HSE06 gives a two-dimensional crystal of In2SbBr (lattice parameters set to In2SbCl values) a theoretical min. direct gap of 1.948 eV.
r²SCAN predicts that CsCu2I3 (space group Cmcm) ((010) plane strained biaxially by +2.25%) has a theoretical min. direct gap of 2.568 eV.
When CdS (F-43m) is measured, the band gap is 2.4 eV (sphalerite). GW (G₀W₀@PBE) gives hawleyite (CdS) a theoretical min. direct gap of 1.925 eV.
In the lab, SrHfO3 (Pnma) shows a band gap of 6.1 eV (film, spectroscopic ellipsometry). SCAN predicts that cubic SrHfO3 has a theoretical min. direct gap of 4.544 eV.
HSE06 predicts that Pb2SbAsTe5 (space group P3m1) has a theoretical min. direct gap of 0.492 eV.
revPBE+D3 gives Cd3F2Br2Cl2 (space group Fmmm) (under uniaxial strain of +2% in the [010] direction, other dimensions fixed) a theoretical min. direct gap of 2.133 eV.
PBEsol+D3 predicts that a two-dimensional crystal of GaTe (uniaxial strain of +2% in the sheet plane, transverse to the shortest primitive vector) has a theoretical min. direct gap of 1.558 eV.
Measurements on Mg0.5Zn0.5O (alloy, P63mc) find a band gap of 4.5 eV (film). HSE06@PBE predicts that ordered Mg0.5Zn0.5O (space group P3m1) (-3.6% biaxial strain in (0001), no Poisson relaxation) has a theoretical min. direct gap of 3.240 eV.
PBEsol gives ordered Sc0.75In0.25N (space group P4/mmm) (-2% [100] uniaxial strain) (remark: doubtful: the gap is so narrow that the bands may be crossed or inverted) a theoretical min. direct gap of 0.119 eV.
HSE06@PBE gives HfGeSi4N8 (space group R3m) a theoretical min. direct gap of 2.733 eV.
r²SCAN predicts that Cd2Zn3S4Se (space group R3m) has a theoretical min. direct gap of 1.692 eV.
PBE0@PBE predicts that a two-dimensional crystal of ordered WS1.5Se0.5 (+1% uniaxial strain along the shortest lattice vector) has a theoretical min. direct gap of 3.050 eV.
In experiments on ZnGeN2 (Pna21), the band gap is 3.2 eV. HSE06@PBE gives ZnGeN2 (space group P21/c) a theoretical min. direct gap of 2.772 eV.
PBEsol gives Pb2HfSnO6 (space group P4/mmm) a theoretical min. direct gap of 2.449 eV.
PBE0@PBE predicts that WMoO6 (space group Imma) (+5.4% shear strain between [010] and [001]) has a theoretical min. direct gap of 2.391 eV.
r²SCAN predicts that ordered Hf0.5Ti0.5O2 (space group Pc) has a theoretical min. direct gap of 3.783 eV.